Calculations on a nanosheet of Ga1 In1 S1 Se1 (two layers, turned 180°, Se over Ga) with MACE-MPA-0+D3(BJ) (machine-learned potential) yield an interlayer binding energy of the bilayer of 0.327 J/m2.
Calculations on Cu1 In1 Mn1 Ni1 (P4/nmm, tetragonal) (1 + 1 superlattice) with LAK yield a density of states N(E) averaged over approximately EF ± 0.4 eV of 0.404 states/eV per atom, a near-EF spin polarization of -30.21 % and a max. atomic spin moment ms of 3.909 Bohr magnetons.
Calculations on Ge2 Hf1 Si2 Ti2 Zr1 (Pm, monoclinic) (1 + 1 superlattice) with DFT (r2SCAN) yield a mass per unit volume of 7.081 g/cm^3, an average nearest-neighbour interatomic distance of 2.574 Å, a lattice parameter a of 5.196 Å, a lattice parameter b of 3.752 Å, a c-axis length of 6.818 Å and a cell angle beta (conventional cell) of 90.12 degrees.
With DFT-PBEsol, we obtain for N2 Ta1 V1 (Imm2, orthorhombic) a density of states N(E) averaged over approximately EF ± 0.4 eV of 0.147 states/eV per atom.
With r2SCAN+D3(BJ), we obtain for Mo1 Se4 Ti1 (P-6m2, hexagonal) an E_form of -0.94 eV atom⁻¹.
With DFT-PBEsol, we obtain for Al (Fm-3m) a lattice parameter a of 4.016 Å, a mass per unit volume of 2.768 g/cm^3, an average nearest-neighbour interatomic distance of 2.839 Å and a mean Al–neighbor distance (12 nearest neighbors) of 2.839 Å. As measured, it has a = 4.05 Å and a density of 2.702 g/cm³ (cubic).
Calculations on Au1 Pt1 (P4/mmm, tetragonal) (1 + 1 superlattice) with EAM (force field) (remark: doubtful: it relaxed to a cell whose proportions differ from the given one's by over 8%) yield an average volume per atom of 16.0 A^3/atom.
Calculations on Nb1 O4 V1 (Pmn2_1, orthorhombic) (2 + 2 superlattice) with DFT-PBEsol yield an average volume per atom of 10.8 A^3/atom.
Calculations on HgZnSeTe (Pmm2) with rev-vdW-DF2 yield an average volume per atom of 29.8 A^3/atom.
With DFT-PBE, we obtain for cubic strontium zirconium trioxide (Pm-3m, cubic) (remark: doubtful) a harmonic mean of the directional hole effective masses of 1.290 m₀.
With HSE06+D3(BJ), we obtain for a nanosheet of bismuth sulphide (Bi2S3) (two layers, parallel, S over Bi) an E_vac − E_CBM of 5.12 eV.
Calculations on ordered In0.5Ga0.5Se (Pmn2_1, orthorhombic) with DFT (r2SCAN) yield a harmonic mean of the directional hole effective masses of 0.452 m₀.
Calculations on Mo1 N4 W1 Zr2 (P-6m2, hexagonal) (3 + 3 superlattice) with DFT-PBE yield an E_form of -0.84 eV atom⁻¹.
With rev-vdW-DF2, we obtain for Mo1 S2 Se2 W1 (P-6m2, hexagonal) (2 + 2 superlattice) an average volume per atom of 19.3 A^3/atom.
With hybrid DFT (HSE06), we obtain for a nanosheet of indium(II) selenide (InSe) (two layers, turned 180°, Se over a hollow) an E_vac − E_CBM of 4.31 eV.
With PET-OMAD-S (machine-learned potential), we obtain for a nanosheet of tantalum disulphide (TaS2) (remark: doubtful: it includes the strain energy of another functional's geometry) an E_form of -1.09 eV atom⁻¹.
Calculations on CoCu (P4/nmm) (2 + 2 superlattice) with DFT-PBEsol (remark: doubtful: it includes the strain energy of another functional's geometry) yield an E_form of 0.12 eV atom⁻¹.
With DFT-PBE, we obtain for Cu1 Fe2 Ni4 Pt1 (P2/m, monoclinic) (2 + 2 superlattice) a mass per unit volume of 10.44 g/cm^3, an average nearest-neighbour interatomic distance of 2.519 Å, a lattice parameter a of 4.417 Å, a lattice parameter b of 2.602 Å, a c-axis length of 16.84 Å and a cell angle beta (conventional cell) of 95.78 degrees.
Calculations on C2 Si1 Ti1 (P6_3mc, hexagonal) with DFT-PBEsol yield an effective mass of electrons of 0.65 m₀.
Calculations on elemental lead (Pb) (Fm-3m, cubic) with DFT-PBE yield a calculated VBM–CBM gap of 0.00 eV. Experiment gives it a band gap of 0 eV (a metal, no gap).
With r2SCAN+D3(BJ), we obtain for a sheet of GaS (remark: doubtful: it includes the strain energy of another functional's geometry) an E_form of -0.79 eV atom⁻¹.
Calculations on a sheet of Sb2Se2Te (two layers, turned 180°, Se over Se) with PET-OMAD-S+D3(BJ) (machine-learned potential) yield an interlayer binding energy of the bilayer of 0.396 J/m2.
With LDA (VWN), we obtain for a nanosheet of Mo1 S1 Te1 (two layers, turned 180°, Te over Mo) (remark: doubtful: so small a gap may close between the k-points) a calculated VBM–CBM gap of 0.03 eV.
With SevenNet-0 (machine-learned potential), we obtain for Y2Ir2MgAl (Pmma) (1 + 1 superlattice) a bulk elastic modulus of 110 GPa.
Calculations on TiPtSiGe (Pm) (1 + 1 superlattice) with optB88-vdW yield an average volume per atom of 16.5 A^3/atom.
With DFT-PBEsol, we obtain for ordered In0.5Ga0.5Sb (P3m1, trigonal) (3 + 3 superlattice) an average volume per atom of 31.6 A^3/atom.
With DFT-PBEsol, we obtain for ZrSi2CGe2 (Imm2) a mass per unit volume of 4.566 g/cm^3, an average nearest-neighbour interatomic distance of 2.181 Å, a lattice parameter a of 3.154 Å, a lattice parameter b of 3.878 Å, a c-axis length of 18.11 Å and a mean Zr–neighbor distance (2 nearest neighbors) of 2.182 Å.
With DFT-PBEsol, we obtain for NiAs-type chromium(II) telluride a magnetic moment per atom of 1.70 μ_B/atom. In the lab, it shows a saturation moment per atom of 1.2 μB.
Calculations on Se4 Sn1 Ti1 (P222_1, orthorhombic) (2 + 2 superlattice) with DFT-PBEsol yield a mass per unit volume of 4.743 g/cm^3, an average nearest-neighbour interatomic distance of 2.447 Å, a lattice parameter a of 5.711 Å, a lattice parameter b of 10.40 Å, a c-axis length of 5.687 Å and a mean Sn–neighbor distance (4 nearest neighbors) of 2.555 Å.
Calculations on TiPd2NiSi4 (Pm) with DFT-PBE yield a mean Pd–neighbor distance (10 nearest neighbors) of 2.706 Å.
Calculations on SnPbGeSi (P-4m2) (2 + 2 superlattice) with SevenNet-0 (machine-learned potential) yield an average volume per atom of 30.7 A^3/atom.
Calculations on MgPtHgSi (P63mc) with PET-OMAD-S (machine-learned potential) yield an average volume per atom of 17.5 A^3/atom.